compound & space group & case & functional & cell volume per atom [Å^3/atom] & expt. \\
\hline
tetragonal Ca2CuNiO6 & P4/mmm & - & PET-OMat-S (machine-learned potential) & 11.1 & - \\
tetragonal BaIn4Ga3 & P4/mmm & - & PBE & 26.9 & - \\
monoclinic MoCrO3S3 & Pm & - & PBE+D3(BJ) & 20.6 & - \\
CsCdBr3 & P63/mmc & - & PBE & 37.3 & CsCdBr3 (P63mc): volume 34.87 Å³/atom (293 K, diffraction) \\
Pb2SSe & P4/nmm & - & LDA & 26.8 & - \\
monoclinic PbSi2Ge3 & Cm & - & r2SCAN & 24.3 & - \\
rhombohedral Cr2Te3 & R-3 & -1% isotropic strain within the (11-20) plane & PBEsol & 23.4 & unstrained Cr2Te3 (P-31c): volume 24.27 Å³/atom (diffraction) \\
tetragonal GaPO4 & I-4 & - & PBE+D3(BJ) & 14.6 & GaPO4 (P3121): volume 12.60 Å³/atom (173 K, diffraction) \\